First-principles data

| Compound | Space group | Case | Method | Remark | Highest-frequency Γ mode without LO–TO splitting [cm⁻¹] | measured |
|---|---|---|---|---|---|---|
| NaLaTi₂O₆ | Pmm2 | - | DFT-LDA | without LO-TO splitting | 800 | - |
| Ge3Si | P3m1 | +1.5% biaxial strain in the (0001) plane, other dimensions held | PET-OMat-S (machine-learned potential) | without LO-TO splitting | 373 | - |
| B2 RuAl | Pm-3m | +2.4% uniaxial strain along [110], other dimensions held | DFT (PBEsol) | without LO-TO splitting | 324 | - |
| PbCaTiSnO₆ | I4̄ | - | SevenNet-0 (machine-learned potential) | without LO-TO splitting | 754 | - |
| trigonal Te | P3₂21 | - | WC | without LO-TO splitting | 124 | highest zone-centre phonon = 140 cm⁻¹ (trigonal, 300 K, Raman scattering) |
| TaRuRhCo | Pmmm | - | DFT (PBE) | without LO-TO splitting | 225 | - |
| Mg₂YCSb | P4/mmm | - | DFT (PBEsol) | without LO-TO splitting | 517 | - |
| 2H delafossite AgInO₂ | - | - | DFT-LDA | without LO-TO splitting | 670 | AgInO2 (3-layer polytype, R-3m): highest zone-centre phonon = 614 cm⁻¹ (powder, Raman) |
| PtAl | Pm-3m | on the lattice of NiAl | DFT (PBE) | without LO-TO splitting | 347 | - |
| K2TaNbO6 | Fm-3m | at 2.5 GPa | DFT-LDA | without LO-TO splitting | 946 | - |
| HfTiN2 | R3m | - | PET-OMAD-S (machine-learned potential) | without LO-TO splitting | 542 | - |
| fluorite-type NiSi₂ | - | ε_[001] = -4.5%, uniaxial | GFN1-xTB (tight binding) | without LO-TO splitting | 266 | - |
| KO₄Cl | F4̄3m | - | PBEsol+D3(BJ) | without LO-TO splitting | 1046 | - |
| Ba2RuTaO6 | Fm-3m | - | DFT (PBEsol) | without LO-TO splitting | 785 | - |
| NbTa | Cmmm | - | DFT (PBE) | without LO-TO splitting | 164 | - |
| Li₂AgSb | Cmcm | +2.4% biaxial strain in (001), no Poisson relaxation | DFT-LDA | without LO-TO splitting | 380 | - |